Simulation summary

Q: What does DFT (PBEsol) give for La2AgF8 (space group C2/m)?
A: The ΔEf is -3.23 eV atom⁻¹.

Q: What does r2SCAN+rVV10 give for WF5 (space group C2/c, No. 15) (+2.4% biaxial strain in the (001) plane)?
A: The volume per atom is 13.8 Å³ per atom.

Task: estimate the r2SCAN-L result for SiPtO4 (space group P2/m, No. 10).
Answer: volume per atom 9.5 Å³ per atom

Q: What does r2SCAN meta-GGA give for CoAg5 (space group Cmmm, No. 65) (on the lattice of PtAg5)?
A: The magnetization M is 0.33 μB/atom.

Q: What does vdW-DF-cx give for Sr2SnSe3 (space group P-3m1, No. 164)?
A: The ΔEf is -1.68 eV atom⁻¹.

Q: What does PET-OMat-S (machine-learned potential) give for InGa3N2As2 (space group R3m, No. 160)?
A: The C44 is 29.92 GPa, the Poisson's ratio (Voigt–Reuss–Hill average) is 0.328, the Vickers hardness (empirical model) is 4.411 GPa, the longitudinal sound velocity vl (polycrystalline) is 4.492 km s⁻¹, the transverse wave speed cT in a polycrystalline solid is 2.274 km s⁻¹ and the elastic Debye temperature θD is 287.2 K.

Q: What does DFT-LDA give for PbCd3Se2Te2 (space group Cm) (on the lattice of PbGe3Se2Te2)?
A: The calculated band-gap energy is 0.00 eV.

Q: What does vdW-DF-C09 give for RbZnAuS2 (space group Cmme)?
A: The ΔEf is -0.89 eV atom⁻¹.

Task: estimate the DFT (PBEsol) result for CuS (space group P63mc) (-2.4% biaxial strain in the (0001) plane).
Answer: volume per atom 16.5 Å³ per atom
Experiment gives unstrained CuS (P63/mmc) a volume of 17.01 Å³/atom (diffraction).

Q: What does r2SCAN meta-GGA give for Al2S3 (space group C2/m)?
A: The lowest zone-centre optic mode frequency (negative when imaginary) is 85.36 cm^-1, the direction-averaged lattice contribution to the thermal conductivity at 300 K is 9.475 W m⁻¹ K⁻¹ and the lattice thermal conductivity (κxx + κyy + κzz)/3 at 300 K with one isotope per element is 9.526 W m⁻¹ K⁻¹.

Task: estimate the rSCAN result for ZrTiO2 (space group P321) (remark: doubtful: it includes the strain energy of another functional's geometry).
Answer: ΔEf -2.88 eV atom⁻¹

Task: estimate the GFN1-xTB (tight binding) result for zinc-blende Si0.5Ge0.5 (space group F-43m, No. 216).
Answer: volume per atom 23.1 Å³ per atom

Q: What does DFT-LDA give for α-CF4 (space group C2/c, No. 15) (at 4 GPa) (remark: doubtful: the pseudopotential, basis or grid may have caused an error)?
A: The volume per atom is 9.3 Å³ per atom.
When CF4 (C2/c) at ambient pressure is measured, the volume is 13.28 Å³/atom (diffraction).

Q: What does PET-MAD-S 1.6 (machine-learned potential) give for In3Al2P3As2 (space group Imm2) (+1% biaxial strain in the (001) plane)?
A: The energy difference ΔE with respect to the unstrained lattice is 1.434 meV per atom and the mean in-plane stress σ∥ (positive = tensile) is 0.929 GPa.

Task: estimate the SCAN+rVV10 result for PtAg3 (space group P4/mmm, No. 123).
Answer: mean density of states in a window of roughly ±0.2 eV centred on EF 0.354 states/eV per atom and Fermi velocity averaged over the Fermi surface 8.986 10⁵ m/s

Task: estimate the DFT (PBEsol) result for PtGaAgZn (space group P4mm, No. 99).
Answer: lowest zone-centre optic mode frequency (negative when imaginary) 58.96 cm^-1